| Crystal | Symmetry | Case | Theory | Remark | Result | measured |
|---|---|---|---|---|---|---|
| ordered HfSi0.5Ge0.5 | C2/m | - | optB88-vdW | - | formation energy -0.42 eV/atom | - |
| Cu2O | Pn-3m | - | PET-OMAD-S (machine-learned potential) | - | Hill-averaged shear modulus G_H 3.92 GPa; Hill-averaged Young's modulus 11.63 GPa; C11 124.9 GPa; C12 124.3 GPa; C44 11.72 GPa | shear modulus = 10.3 GPa (single crystal, ultrasonic), Young's modulus = 30.12 GPa (cuprite), C11 = 121 GPa (cuprite, simple cubic, quoted earlier experiment), C12 = 108.6 GPa (cuprite, 293 K), C44 = 12.1 GPa (pulse-echo) |
| MgCu2-type SrAl2 | Fd-3m | - | PET-OMat-S (machine-learned potential) | - | lowest q = 0 optical phonon frequency ν_opt (minus sign if imaginary) 128.3 cm-1 | - |
| Mn3PtAu2Sb3 | P3m1 | - | DFT-LDA | - | calculated band-gap energy 0.00 eV | - |
| Ga2AlN3 | P3m1 | P3m1 configuration, 33% heteroatomic pairs | GGA-PBE | - | calculated band-gap energy 2.46 eV | Ga2AlN3 (alloy, P63mc): band gap = 4.09 eV (film, photoluminescence peak) |
| WTe2 | - | atomically thin sheet, under an in-plane biaxial strain of +2% | MACE-MPA-0 (machine-learned potential) | - | strain-induced change in total energy 12.56 meV per atom; mean in-plane stress (σ_xx + σ_yy)/2 (negative in compression) 2.645 N/m | - |
| TiWCO | R3m | - | GGA-PBEsol | - | D_calc 10.40 g/cm^3; nearest-neighbor distance averaged over all atoms 2.084 Å; a 2.988 Å; cell length c 16.09 Å; average distance from the O site to its 6 nearest neighbors 2.319 Å | - |
| GdCo5 | P6/mmm | - | r2SCAN meta-GGA | doubtful: it includes the strain energy of another functional's geometry | formation energy -0.03 eV/atom | - |
| HgTiO3 | R-3c | -2% uniaxial strain along [1-100] | PET-MAD-S 1.6 (machine-learned potential) | - | strain-induced change in total energy 3.446 meV per atom; uniaxial stress (tension positive) -4.820 GPa | - |
| RbMnSbO4 | Pnma | - | r2SCAN meta-GGA | - | net magnetization 0.00 μ_B/atom | - |
| Ge-IV | - | - | GFN1-xTB (tight binding) | - | atomic volume 22.6 A^3/atom | Ge (Fd-3m): volume = 22.64 Å³/atom (298 K, diffraction) |
| Co4B3 | C2/c | P = 2.5 GPa | CHGNet 0.3.0 (machine-learned potential) | - | atomic volume 8.3 A^3/atom | - |